At the DFT (PBEsol) level, YSc3AlN5 in Cm, monoclinic shows a cell parameter a of 9.952 Å, a length of lattice vector b of 4.528 Å, a lattice parameter c of 7.032 Å, a mass per unit volume of 4.699 g/cm^3, a nearest-neighbor distance averaged over all atoms of 2.149 Å and a cell angle beta (conventional cell) of 134.3 deg.

According to DFT-LDA, Sn3Si5 in R3m (+1.6% biaxial strain in the (0001) plane) has a cell parameter a of 4.182 Å, a lattice parameter c of 40.01 Å, a mass per unit volume of 4.082 g/cm^3, a nearest-neighbor distance averaged over all atoms of 2.443 Å, a distance from silicon to the closest atom in its first coordination shell of 2.331 Å and a longest Si–X distance (X = first-shell neighbor) of 2.587 Å.

Measurements on unstrained SiO2 (stishovite, P42/mnm) find a = 4.178 Å (296 K, X-ray diffraction) and a density of 4.3 g/cm³. According to DFT (PBEsol), rutile-type SiO2 (under uniaxial strain of -3.6% in the [110] direction) has a cell parameter a of 4.114 Å, a lattice parameter c of 2.713 Å, a mass per unit volume of 4.348 g/cm^3, a nearest-neighbor distance averaged over all atoms of 1.758 Å, a distance from silicon to the closest atom in its first coordination shell of 1.741 Å and a longest Si–X distance (X = first-shell neighbor) of 1.802 Å.

According to DFT-LDA, Au2ZnIn in P-6m2, hexagonal (P = 0.5 GPa) has a cell parameter a of 3.885 Å, a lattice parameter c of 17.67 Å, a mass per unit volume of 12.38 g/cm^3, a nearest-neighbor distance averaged over all atoms of 2.669 Å and an avg. NN distance at the Zn site (6 neighbors) of 2.621 Å.

At the DFT (PBEsol) level, SnSi2Ge3 in I-4m2, tetragonal (biaxially strained by -1.5% in the (001) plane) shows a cell parameter a of 3.984 Å, a lattice parameter c of 17.40 Å, a mass per unit volume of 4.723 g/cm^3, a nearest-neighbor distance averaged over all atoms of 2.435 Å, a distance from silicon to the closest atom in its first coordination shell of 2.403 Å and a longest Si–X distance (X = first-shell neighbor) of 2.416 Å.

At the DFT (PBEsol) level, ScAlN2 in P4/mmm, tetragonal shows a cell parameter a of 3.037 Å, a lattice parameter c of 4.315 Å, a mass per unit volume of 4.171 g/cm^3, a nearest-neighbor distance averaged over all atoms of 2.147 Å, a distance from aluminum to the closest atom in its first coordination shell of 2.147 Å and a longest Al–X distance (X = first-shell neighbor) of 2.157 Å.

According to DFT (PBEsol), Ag2CuSn in Pmm2, orthorhombic (biaxially strained by +1.6% in the (001) plane) has a cell parameter a of 4.668 Å, a length of lattice vector b of 5.994 Å, a lattice parameter c of 4.868 Å, a mass per unit volume of 9.703 g/cm^3, a nearest-neighbor distance averaged over all atoms of 2.807 Å and a distance from tin to the closest atom in its first coordination shell of 2.788 Å.

At the DFT (PBEsol) level, RuCo3 in R-3m, rhombohedral shows a cell parameter a of 2.535 Å, a lattice parameter c of 24.23 Å, a mass per unit volume of 10.27 g/cm^3, a nearest-neighbor distance averaged over all atoms of 2.460 Å, a distance from cobalt to the closest atom in its first coordination shell of 2.435 Å and a longest Co–X distance (X = first-shell neighbor) of 2.553 Å.

At the DFT (PBEsol) level, L10 NiPt (AFM, alternating (001) planes) shows a cell parameter a of 2.686 Å, a lattice parameter c of 3.531 Å, a mass per unit volume of 16.55 g/cm^3 and a nearest-neighbor distance averaged over all atoms of 2.593 Å.

In the lab, TiPtSi (Pnma) shows a = 6.335, b = 3.801, c = 7.336 Å (powder XRD, on the paper's own axes). At the DFT (PBE) level, TiPtSi in Pnma (+0.8% biaxial strain in the (001) plane) shows a cell parameter a of 6.425 Å, a length of lattice vector b of 3.847 Å, a lattice parameter c of 7.355 Å, a mass per unit volume of 9.903 g/cm^3, a nearest-neighbor distance averaged over all atoms of 2.485 Å and a distance from titanium to the closest atom in its first coordination shell of 2.648 Å.

At the PBE+D3(BJ) level, In3GaSe2S2 in P3m1, trigonal (biaxially strained by +1.5% in the (0001) plane) shows a cell parameter a of 3.942 Å, a lattice parameter c of 16.04 Å, a mass per unit volume of 4.894 g/cm^3, a nearest-neighbor distance averaged over all atoms of 2.569 Å, a distance from sulfur to the closest atom in its first coordination shell of 2.454 Å and a longest S–X distance (X = first-shell neighbor) of 2.547 Å.

At the DFT (PBEsol) level, TiTa2NbCo8 in R3m, rhombohedral (under uniaxial strain of -0.8% in the [0001] direction) shows a cell parameter a of 4.692 Å, a lattice parameter c of 22.76 Å, a mass per unit volume of 11.19 g/cm^3, a nearest-neighbor distance averaged over all atoms of 2.443 Å, a distance from cobalt to the closest atom in its first coordination shell of 2.318 Å and a longest Co–X distance (X = first-shell neighbor) of 2.373 Å.

At the DFT-LDA level, HgZnS2 in P3m1 (-1.6% biaxial strain in the (0001) plane) shows a cell parameter a of 3.848 Å, a lattice parameter c of 26.41 Å, a mass per unit volume of 6.472 g/cm^3, a nearest-neighbor distance averaged over all atoms of 2.348 Å, a distance from mercury to the closest atom in its first coordination shell of 2.454 Å and a longest Hg–X distance (X = first-shell neighbor) of 2.498 Å.

According to DFT (PBE), Mg2ZnO3 in P-3m1, trigonal has a cell parameter a of 3.028 Å, a lattice parameter c of 7.395 Å, a mass per unit volume of 4.580 g/cm^3, a nearest-neighbor distance averaged over all atoms of 2.128 Å, a distance from zinc to the closest atom in its first coordination shell of 2.167 Å and a longest Zn–X distance (X = first-shell neighbor) of 2.167 Å.

At the DFT (PBEsol) level, LaAgTa2O7 in I-4m2, tetragonal (under uniaxial strain of -3% in the [110] direction) shows a cell parameter a of 3.840 Å, a lattice parameter c of 21.47 Å, a mass per unit volume of 7.566 g/cm^3, a nearest-neighbor distance averaged over all atoms of 2.029 Å, a distance from silver to the closest atom in its first coordination shell of 2.313 Å and a longest Ag–X distance (X = first-shell neighbor) of 2.313 Å.

Experiment gives V5O9 (P-1) a = 5.47 Å (four-circle X-ray diffraction, on the paper's own axes). According to DFT (PBEsol), Magnéli phase V5O9 in P-1 (+0.8% biaxial strain in the (001) plane) has a cell parameter a of 5.482 Å, a length of lattice vector b of 7.032 Å, a lattice parameter c of 8.259 Å, a mass per unit volume of 4.781 g/cm^3, a nearest-neighbor distance averaged over all atoms of 1.874 Å and a distance from vanadium to the closest atom in its first coordination shell of 1.797 Å.

At the DFT (PBEsol) level, Ca2Y2CAs2 in P-6m2, hexagonal shows a cell parameter a of 4.159 Å, a lattice parameter c of 11.76 Å, a mass per unit volume of 3.956 g/cm^3 and a nearest-neighbor distance averaged over all atoms of 2.659 Å.

When unstrained Fe5Si3 (Mn5Si3 type, P63/mcm) is measured, a = 6.75 Å (high-temperature phase) and the density is 6.46 g/cm³. At the DFT (PBE) level, Fe5Si3 in P63/mcm, hexagonal (biaxially strained by -1% in the (0001) plane) shows a cell parameter a of 6.636 Å, a lattice parameter c of 4.706 Å, a mass per unit volume of 6.725 g/cm^3, a nearest-neighbor distance averaged over all atoms of 2.307 Å, a distance from iron to the closest atom in its first coordination shell of 2.292 Å and a longest Fe–X distance (X = first-shell neighbor) of 2.842 Å.

Experimentally, RbO4I (tetragonal H0_4, I41/a) has a density of 3.918 g/cm³. At the DFT (PBE) level, RbO4I in F-43m, cubic shows a cell parameter a of 8.502 Å, a mass per unit volume of 2.987 g/cm^3 and a nearest-neighbor distance averaged over all atoms of 2.089 Å.

According to DFT (PBE), Ti3Co3Ge2Si in P-6, hexagonal has a cell parameter a of 6.114 Å, a lattice parameter c of 3.765 Å, a mass per unit volume of 6.726 g/cm^3, a nearest-neighbor distance averaged over all atoms of 2.424 Å, a distance from germanium to the closest atom in its first coordination shell of 2.392 Å and a longest Ge–X distance (X = first-shell neighbor) of 2.669 Å.

At the DFT (PBE) level, Ir2Cu3Al3 in P-6m2, hexagonal (P = 4 GPa) shows a cell parameter a of 4.192 Å, a lattice parameter c of 7.620 Å, a mass per unit volume of 9.394 g/cm^3, a nearest-neighbor distance averaged over all atoms of 2.453 Å, a distance from copper to the closest atom in its first coordination shell of 2.420 Å and a longest Cu–X distance (X = first-shell neighbor) of 2.724 Å.

According to DFT (PBEsol), Y2ScInN4 in P4mm, tetragonal has a cell parameter a of 3.352 Å, a lattice parameter c of 9.389 Å, a mass per unit volume of 6.195 g/cm^3 and a nearest-neighbor distance averaged over all atoms of 2.277 Å.

According to PBE+U, CoCrNiO4 in Imma has a cell parameter a of 5.812 Å, a length of lattice vector b of 6.053 Å and a lattice parameter c of 8.093 Å.

At the DFT (PBEsol) level, Hg2Zn4Se3Te3 in P3m1, trigonal shows a cell parameter a of 4.238 Å, a lattice parameter c of 21.02 Å, a mass per unit volume of 6.515 g/cm^3 and a nearest-neighbor distance averaged over all atoms of 2.539 Å.